- TiNiSi-type MnCoSi, ε_biax = +3% in the (001) plane: GGA-PBEsol computed VBM–CBM gap 0.00 eV
- Ge5SSe4 in I4/m: GGA-PBEsol crystallographic density Dx 5.636 g/cm3, average nearest-neighbor distance ⟨dNN⟩ 2.722 Å, lattice constant a 8.716 Å, c lattice constant 5.515 Å, average distance from the Ge site to its 6 nearest neighbors 2.757 Å
- ZnHg4Se2Te3 in C2/m, using the CdHg4Se2Te3 cell parameters: GGA-PBEsol density of states N(E) averaged over approximately EF ± 0.2 eV 0.488 states/eV per atom
- Sn5C4O in R-3m: GGA-PBEsol volume per atom 13.8 Å³/atom
- PtAl4Pb in P4/mmm: HSE density of states N(E) averaged over approximately EF ± 0.2 eV 0.209 states/eV per atom
- MnNiSn in P6_3/mmc: r²SCAN-L magnetic moment per atom 1.16 μB per atom
- B19 TiPt in Pmma, +1% biaxial strain in the (100) plane: PET-MAD-S 1.6 (machine-learned potential) volume per atom 15.6 Å³/atom [observed: unstrained TiPt (Pm-3m): volume 16.26 Å³/atom (diffraction)]
- TiSn2S4Se2 in Cm: rev-vdW-DF2 formation energy per atom -0.70 eV/atom
- C6H8P2O4 in P2_1/c: DFT-LDA (remark: doubtful: it includes the strain energy of another functional's geometry) formation energy per atom -0.43 eV/atom
- PbHg2SeTe2 in P3m1, at p = 2 GPa: AM05 computed VBM–CBM gap 0.00 eV
- La in P6_3/m: DFT-LDA volume per atom 32.6 Å³/atom [observed: La (Fm-3m): volume 37.03 Å³/atom (diffraction)]
- Hf2V3Cu in R-3m: GGA-PBEsol volume per atom 15.5 Å³/atom
- NaSrRhF6 in P312, +2.4% equibiaxial strain in (0001), other strain components zero: TASK (remark: doubtful) CBM effective mass 6.68 m₀
- Mn3Co2 in C2/c: MACE-MPA-0 (machine-learned potential) (remark: without LO-TO splitting) highest optical phonon frequency at Γ 218 cm-1
- Pd9SnPb2 in P-3m1: GGA-PBEsol formation energy per atom -0.38 eV/atom
- C14 TiCr2: PET-MAD-S 1.6 (machine-learned potential) volume per atom 13.3 Å³/atom [observed: volume 14.05 Å³/atom (diffraction)]